First-principles data

Compound; Symmetry; Case; Method; Remark; top zone-centre optical mode [cm-1]; experimental value
beta-cristobalite silicon(IV) oxide; I-42d, #122; (110) biaxial strain, ε = +3%; non-SCC DFTB (tight binding); without LO-TO splitting; 1182; unstrained SiO2 (rutile (stishovite), P42/mnm): highest zone-centre phonon 967 cm⁻¹ (Raman scattering)